Simulation summary

Calculations on Ga3InN4 (Cm) with PBE0@PBE yield a calculated smallest direct gap of 2.597 eV. Experiment gives Ga3InN4 (alloy, P63mc) a band gap of 2.55 eV (film, 105 nm, 295 K, optical transmission).
With revPBE+D3(BJ), we obtain for InGaAl₂N₄ (P4̄2m) a calculated smallest direct gap of 1.819 eV.
With GW (G0W0 from PBE), we obtain for HfO2 (P42/nmc) (+1.6% uniaxial strain along [100]) a calculated smallest direct gap of 6.168 eV. When unstrained HfO2 (monoclinic, P21/c) is measured, the smallest direct gap is 5.61 eV (powder, 300 K, diffuse reflectance).
With HSE06@PBE, we obtain for Na$_2$CO$_3$ (soda ash) (C2/m) (+2% (010) biaxial strain) a calculated smallest direct gap of 5.524 eV.
With HSE06@PBE, we obtain for YOI (yttrium oxide iodide) (P4/nmm) (in the unit cell of BiOI) a calculated smallest direct gap of 4.672 eV.
With PBE0@PBE, we obtain for InAlSb$_2$ (R3m) a calculated smallest direct gap of 1.401 eV.
With r2SCAN, we obtain for MgZn3O4 (Pm) (+2.25% shear strain between [001] and [100]) a calculated smallest direct gap of 1.821 eV. As measured, MgZn3O4 (alloy, P63mc) has a band gap of 3.83 eV (film, optical absorption).
Calculations on ZnSiN$_2$ (zinc silicon nitride) (R3m) (-3% (0001) biaxial strain) with GW (G0W0 from PBE) yield a calculated smallest direct gap of 2.005 eV.
With LDA, we obtain for HfSnGe$_2$O$_8$ (Cmm2) (+2.4% equibiaxial strain in (010), other strain components zero) a calculated smallest direct gap of 0.994 eV.
Calculations on sphalerite-type cadmium(II) selenide (uniaxial [001] strain of +3%) with vdW-DF-C09 yield a calculated smallest direct gap of 0.535 eV. In experiments on unstrained CdSe (zincblende, F-43m), the band gap is 1.7 eV (300 K).
With HSE06@PBE, we obtain for ZrSnSi$_2$O$_8$ (Immm) (-4.5% equibiaxial strain in (001), other strain components zero) a calculated smallest direct gap of 5.550 eV.
Calculations on ScBN$_2$ (I4$_1$/amd) (at a pressure of 5 GPa) with PBE (remark: doubtful: the gap is so narrow that the bands may be crossed or inverted) yield a calculated smallest direct gap of 0.019 eV.